Simulation summary

When a (100)-oriented surface of NdCoSi3 in I4mm (film thickness 8.1 Å) is calculated with GGA-PBEsol, the WF is 4.04 eV. When a (010) film of LaYIrGa (about 10 Å thick (on the ordered crystal's own axes), with In for the outermost Ga) is calculated with r²SCAN, the WF is 3.00 eV. We ran r²SCAN on the (100) surface of Mn2Fe5Co in I4mm (9.8 Å film) (remark: doubtful) and found that its WF is 4.43 eV. We ran r²SCAN on the (001) surface of BaIrO5 in P-1 (13.2 Å film) and found that its WF is 4.85 eV. When the (100) surface of Ti2NiP in P21/m (9.1 Å film) is calculated with r2SCAN+rVV10, the WF is 4.35 eV. When the (100) surface of Y4CSn2 in I4/mmm (7.1 Å film) is calculated with HISS, the WF is 3.33 eV. When a (10-11)-oriented surface of Co3Al4 in R-3m (film thickness 10.2 Å) is calculated with GGA-PBEsol, the WF is 4.15 eV. In the lab, Cr (Im-3m) shows a work function of 4.5 eV. We ran HSE12s on a (311)-oriented surface of alpha-Cr (film thickness 6.4 Å) and found that its WF is 4.11 eV. We ran WC on a (110) film of InGaBi2 (about 13 Å thick (on the ordered crystal's own axes), with P for the outermost Bi) and found that its WF is 4.22 eV. When a neutral arsenic vacancy defect in a sheet of AsSe2 (supercell of 30 atoms) is calculated with GGA-PBEsol, the WF is 5.16 eV. We ran HSE on a slab cut parallel to the (100) plane of Pt4Ni4Ga (around 8 Å in thickness, indices relative to the ordered structure's axes, outermost Ni exchanged for Co) and found that its WF is 4.36 eV. When a slab cut parallel to the (010) plane of RuSnSe (around 9 Å in thickness, indices relative to the ordered structure's axes, outermost Se exchanged for S) is calculated with GGA-PBEsol, the WF is 4.51 eV. When a (101)-oriented surface of Hf5Fe4Pd in P4/mmm (film thickness 9.1 Å) is calculated with GGA-PBEsol, the WF is 4.00 eV. When a two-dimensional structure of TaWS3Te in Cm (2-layer) is calculated with LDA (remark: doubtful), the WF is 5.87 eV. We ran HSE on the (010) surface of TiNiCu2 in P21/m (5.6 Å film) and found that its WF is 3.92 eV. We ran rMS-RPBEl on a slab cut parallel to the (110) plane of PdAl (about 10 Å thick, with indium in place of the outermost aluminum) and found that its WF is 4.29 eV. We ran GGA-PBEsol on the (10-11) surface of Li3In2 in R-3m (3.9 Å film) and found that its WF is 2.84 eV. When a (110)-oriented surface of V2CoPd in P4/mmm (film thickness 5.5 Å) is calculated with GGA-PBEsol, the WF is 4.55 eV. When a (001)-oriented surface of Lu5Ir2 in C2/c (film thickness 10.4 Å) is calculated with HSE, the WF is 3.25 eV. We ran GGA-PBEsol on a (11-20)-oriented surface of HfTaSi2C4 in P3m1 (film thickness 8.1 Å) and found that its WF is 3.52 eV. When the (110) surface of Ca5Zn4Ga in P4/mmm (10.2 Å film) is calculated with r²SCAN, the WF is 3.07 eV. We ran LDA on a two-dimensional structure of Ta2Te3 and found that its WF is 4.68 eV. We ran r²SCAN on a (100)-oriented surface of PdZrSb2 in P4/nmm (film thickness 8.5 Å) and found that its WF is 4.45 eV. We ran HSE on a (110)-oriented surface of TaAu5 in P4/mmm (film thickness 4.1 Å) (remark: doubtful) and found that its WF is 4.84 eV. We ran HSE on a (001)-oriented surface of NiHfAs2 in Pnma (film thickness 6.5 Å) and found that its WF is 4.97 eV. When a (10-10) film of Mg3Sc3Pd2Au (about 12 Å thick (on the ordered crystal's own axes), with Ca for the outermost Mg) is calculated with r²SCAN, the WF is 3.31 eV. When a (101)-oriented surface of Sc4ZrAg5 in P4/mmm (film thickness 9.9 Å) is calculated with r²SCAN, the WF is 3.54 eV. We ran GGA-PBEsol on a (11-20)-oriented surface of Au2Cu2Sn3Bi in P3m1 (film thickness 10.7 Å) and found that its WF is 4.37 eV. We ran LDA on a slab cut parallel to the (11-20) plane of PdTe (about 10 Å thick, with iron in place of the outermost palladium) and found that its WF is 4.62 eV. We ran GGA-PBEsol on a (101)-oriented surface of Ir2AuSi2 in I4/mmm (film thickness 6.9 Å) and found that its WF is 4.57 eV. We ran MS-PBEl on the (001) surface of AgAl in Fd-3m (10.0 Å film) and found that its WF is 4.33 eV. When the (11-20) surface of NiSiP2 in P3m1 (3.4 Å film) is calculated with TASK, the WF is 5.08 eV.